Computed values

Ta2O5 (Cmmm), (010) surface, 6.6 Å film | r2SCAN | calculated VBM–CBM gap 2.4 eV [experiment: Ta2O5 (phase not stated): band gap 4.0 eV (n-type)]
Br₂CsK, (112̄0)-cut slab, ≈7-Å-thick layer | PBE | calculated VBM–CBM gap 3.8 eV
HfO₇SiY₂ (Cm) | PBEsol | calculated VBM–CBM gap 4.6 eV
GeS₂ (germanium disulphide) (P4₂/nmc), two-dimensional crystal, 2 ML | r2SCAN | calculated VBM–CBM gap 1.7 eV [experiment: bulk GeS2 (amorphous): optical gap 3.15 eV]
2H-tungsten(IV) telluride (P6₃/mmc) | PBE | calculated VBM–CBM gap 0.8 eV [experiment: WTe2 (Pmn21): band gap 0.07 eV (nanostructure, 1 layer, micro-focus laser ARPES at 30-40 K)]
AgAlCu(1 0 0) surface (Imm2), thickness t = 9.1 Å | PBEsol | calculated VBM–CBM gap 0.0 eV
NbP₂Ta(1 0 0) surface (Imm2), thickness t = 9.9 Å | PBEsol | calculated VBM–CBM gap 0.0 eV
alpha-quartz germanium(IV) oxide (P3₂21) | HSE06 | calculated VBM–CBM gap 5.1 eV [experiment: band gap 6.6 eV (hexagonal, quartz type)]
TiSnO4 (I-4m2), (100) surface, 5.8 Å film | PBEsol+U | calculated VBM–CBM gap 2.2 eV
TaC (tantalum(IV) carbide), (001)-cut slab, ≈9-Å-thick layer | PW91 | calculated VBM–CBM gap 0.0 eV
wurtzite GaN (P63mc) | PBE | calculated VBM–CBM gap 2.1 eV [experiment: band gap 3.39 eV (2H, 300 K)]
Al₅As₇Ga₃P (Cm) | r2SCAN | calculated VBM–CBM gap 1.8 eV